Simulation summary

A15 Nb3Sn (space group Pm-3n), Pb substituting for Sn, 1 in 8
functional: r²SCAN+rVV10
remark: doubtful
average DOS within approximately ±0.4 eV of the Fermi level: 0.995 states/eV per atom

HfTi2N3 (space group I4/mmm), neutral N vacancy (next to 4 Hf and 2 Ti), 30-atom cell, from the pure elements
functional: r2SCAN meta-GGA
formation enthalpy: 3.75 eV

Mn₂PAsS₆, V_S⁰ (next to 1 P) in a sheet, calculated in a cell of 30 atoms
functional: DFT (PBE)
remark: doubtful
work function: 4.83 eV

GaAs (gallium arsenide)
functional: HSE06@PBE
calculated VBM–CBM gap: 0.84 eV
experiment: band gap = 1.43 eV (zincblende)

alpha-germanium selenide (space group Pnma), free-standing 2D crystal, number of layers: 2
functional: DFT-LDA
calculated direct band gap: 0.951 eV
experiment: GeSe (Pnma): smallest direct gap = 1.52 eV (nanostructure, 4 layers, diffuse reflectance)

cubic Ru (ruthenium) (space group Fm3̄m)
functional: DFT-LDA
average DOS within approximately ±0.2 eV of the Fermi level: 1.102 states/eV per atom
Fermi-surface average of vF: 6.687 10⁵ m/s

monoclinic ordered In₀.₅Ga₀.₂₅Al₀.₂₅Sb (space group Cm)
functional: PET-OMAD-S+D3(BJ) (machine-learned potential)
lowest Γ-point phonon frequency excluding acoustic modes (imaginary reported as negative): 31.57 cm⁻¹

In2Al2N3P (space group Pmm2), Mg substituting for Al (next to 2 N), 1 in 8
functional: optB88-vdW
average DOS within approximately ±0.4 eV of the Fermi level: 0.095 states/eV per atom

trigonal SiSSe (space group P3m1), free-standing 2D crystal, number of layers: 2
functional: r²SCAN+rVV10
cleavage energy Ecl: 0.30 J m-2

monoclinic NbSnTe₄ (space group P2/m), Bi_Sn, 1 out of 4
functional: DFT-LDA
remark: doubtful: it includes the strain energy of another functional's geometry
energy of substitution: 0.29 eV

ScAl5N6 (space group R3), C substituting for N (site 4 of 4), 1 in 12
functional: vdW-DF2
remark: doubtful: it includes the strain energy of another functional's geometry
energy of substitution: 4.28 eV

orthorhombic ordered GaP₀.₂As₀.₄Sb₀.₄ (space group Imm2)
functional: DFT (PBE)
lowest Γ-point phonon frequency excluding acoustic modes (imaginary reported as negative): 51.07 cm⁻¹